Calculated properties

[PET-OMat-S (machine-learned potential)] Ni1 Pd2 Pt1 Si4 (Pm, monoclinic): volume = 14 Å³ per atom
[SevenNet-l3i5 (machine-learned potential)] MgCdZn2O4 (Pm): volume = 13 Å³ per atom
[DFT-PBE] Co1 Ni1 Ru1 Si6 (Imm2, orthorhombic): volume = 14 Å³ per atom
[SevenNet-0 (machine-learned potential)] spinel cobalt chromite (remark: not the ground state): volume = 11 Å³ per atom; vs expt.: volume 10.34 Å³/atom (diffraction)
[PET-MAD-S 1.6 (machine-learned potential)] argutite (germania): volume = 9 Å³ per atom; vs expt.: volume 9.22 Å³/atom (diffraction)
[DFT-PBE] Ga1 Hf2 (I4/mcm, tetragonal): volume = 20 Å³ per atom; vs expt.: volume 19.74 Å³/atom (diffraction)
[DFT-PBE] Al1 Ga3 N4 (Pmc2_1, orthorhombic): volume = 11 Å³ per atom
[MACE-MPA-0 (machine-learned potential)] Al2 Cu1 (Immm, orthorhombic): volume = 15 Å³ per atom; vs expt.: Al2 Cu1 (I4/mcm): volume 14.96 Å³/atom (diffraction)
[EAM (force field)] hexagonal close-packed aluminum: volume = 17 Å³ per atom; vs expt.: Al (Fm-3m): volume 16.41 Å³/atom (diffraction)
[DFT (LDA)] Ba1 Cl8 Sr3 (Pm-3m, cubic): volume = 27 Å³ per atom
[PET-MAD-S 1.6 (machine-learned potential)] L12 AgPt3 (Pm-3m, cubic): volume = 16 Å³ per atom; vs expt.: volume 14.83 Å³/atom (diffraction)
[DFT-PBE] C1 Ge1 Si1 Sn1 (P3m1, trigonal): volume = 19 Å³ per atom